Calculated properties

B₂BaO₆Zr [R-3c] was studied in r2SCAN, where its STH level depth equals 2.03 eV, its self-trapped hole (STH) binding energy equals 0.72 eV and its depth of the small hole polaron state localised on oxygen equals 2.03 eV.
RuSe2 [Pa-3] was studied in r2SCAN+rVV10, where its volume per atom equals 18 Å3/atom. Experimentally, it has a volume of 17.42 Å³/atom (diffraction).
BiMg₂O₆V [Cmcm] was studied in r2SCANh, where its calculated E_g (direct) equals 4.62 eV, its density equals 5.11 g cm⁻³ and its signed distance to the hull of all other phases (positive above) equals 5 meV atom⁻¹. In the lab, it shows a density of 5.093 g/cm³ (single crystal, calculated from X-ray cell, single-crystal X-ray diffraction).
Within r2SCAN+rVV10, CuIn3Se5 [P1] is found to have a volume per atom of 27 Å3/atom.
Within r2SCAN, Ge₃NSc₅ [P6₃/mcm] is found to have an enthalpy of formation of -1.2 eV/atom.
Within the study of a defect (r2SCAN, against HSE06's band edges), the Nᵢ defect in BaCaSi [Pnma] is found to have a defect formation energy E_f (E_F at midgap, most favorable chemical potentials) of 0.98 eV and an interstitial E_f at E_F = E_g/2 (elemental chemical potential) of -1.24 eV.
Within r2SCAN, the Clᵢ defect in B₂Pt₁₃ [P-1] is found to have a volume change on inserting one Cl atom of 11.2 Å³ and a M_tot(host cell + one Cl atom) − M_tot(host cell) of 0.00 μB.
A (10-11) slab of Ir₃Si₂Th [P6/mmm] was studied in r2SCAN+rVV10, where its surface energy σ equals 2.1 J m⁻².
A (01-13) slab of CMoV [P3m1] was studied in r2SCAN, where its surface energy σ equals 2.9 J m⁻².
Within r2SCAN+rVV10, against HSE06's band edges, the Pt_{Sb} defect in S₃Sb₈Se₉ [P-1] is found to have a donor transition level below the conduction band minimum of 1.00 eV, an acceptor level above the VBM of 0.49 eV, a depth of the defect's deepest level from the nearer band edge of 0.49 eV, a photon energy ħω_max at the maximum of the defect emission band of 0.65 eV and a classical barrier for nonradiative carrier capture of 0.31 eV.
Li4OCl2 [I4/mmm] was studied in r2SCAN, where its calculated electronic band gap equals 5.9 eV.
AgSi31B16P16 [C2] was studied in r2SCAN, where its maximum local magnetic moment equals 0.10 μB and its magnetization equals 0.01 T.
The Oᵢ defect in C₂Hf₂Ta [C2/c] was studied in r2SCAN, where its single-atom oxygen binding energy in the host equals 5.03 eV, its volume change on inserting one O atom equals -1.1 Å³ and its M_tot(host cell + one O atom) − M_tot(host cell) equals 0.00 μB.
A (31-1) slab of Hf₅Sn₂ [C2/m] was studied in r2SCAN, where its surface energy σ equals 1.5 J m⁻².
Within r2SCAN, TmNb2Fe9 [R-3m] (remark: 4f moments left out) is found to have a maximum local magnetic moment of 2.67 μB, a magnetization of 1.28 T, a magnitude of the spin polarization at the Fermi level of 11 % and a FM stabilisation energy against the most favourable competing order of 34 meV per magnetic atom.
A (321) slab of Ag₃Mg₅ [I4/mcm] was studied in r2SCAN, where its work function equals 3.8 eV.
Within HSE06, CaO₄S [Cmcm] is found to have a calculated E_g (direct) of 7.55 eV.
Ca₃Fe₃N₅ [P1] was studied in r2SCAN, where its calculated E_g (direct) equals 0.43 eV.
Within r2SCAN+rVV10, against HSE06's band edges, Mg on In's site in CuAu-ordered InAlAs2 [P-4m2] is found to have an acceptor level above the VBM of 0.04 eV and a depth of the defect's deepest level from the nearer band edge of 0.04 eV.
CaF₆Mg₂ [P4₂/mnm] was studied in r2SCAN, where its enthalpy of formation equals -3.9 eV/atom.
Within r2SCAN, C₄Ta₂Ti₃ [P-3m1] is found to have a density of 8.98 g cm⁻³, a signed distance to the hull of all other phases (positive above) of 10 meV atom⁻¹, a cohesive energy (E_coh) of 7.62 eV/atom and a D(E_F) of 0.19 per eV per atom.
A neutral O vacancy in NbO(AsO4) [P4/n] was studied in r2SCANh, where its change in net magnetic moment per vacancy equals 0.00 μB.
Within r2SCANh, InO₃₂Ti₁₅ [P-4m2] is found to have a volume per atom of 12 Å3/atom.
Heusler Au₂InSc was studied in PBEsol, where its enthalpy of formation equals -0.7 eV/atom.
Be₂Te₃Zn [Cc] was studied in derived from HSE06, and from the study of doping limits (r2SCAN, against HSE06's band edges), where its separation of the n-type and p-type Fermi-level pinning energies equals 2.67 eV.
Within r2SCAN, O₇Si₂Sm₂ [P2₁/c] is found to have a shear modulus μ of 55 GPa and a modulus of elasticity in tension of 142 GPa.
Within HSE06, CuSSm₂ [Cmcm] (remark: 4f levels left out) is found to have a calculated electronic band gap of 0.0 eV.
Within r2SCAN, AgIrS2 [R-3m] is found to have a bulk modulus K of 109 GPa.
Ba3Pt [R-3] was studied in r2SCAN, where its enthalpy of formation equals -0.6 eV/atom.
Sc3OsO [Cmcm] was studied in r2SCAN, where its volume per atom equals 16 Å3/atom.
A (0001) slab of Ru₃W [P6₃/mmc] was studied in r2SCAN, where its *H₂O adsorption energy ΔE from r2SCAN equals -0.65 eV, its *NH₃ adsorption energy ΔE from r2SCAN equals -1.05 eV and its adsorption energy of H₂O relative to that of NH₃ at the r²SCAN level equals 0.402 eV.
AcGaO₃ [Pm-3m] was studied in HSE06, where its calculated E_g (direct) equals 5.04 eV and its calculated electronic band gap E_g with SOC included equals 4.88 eV.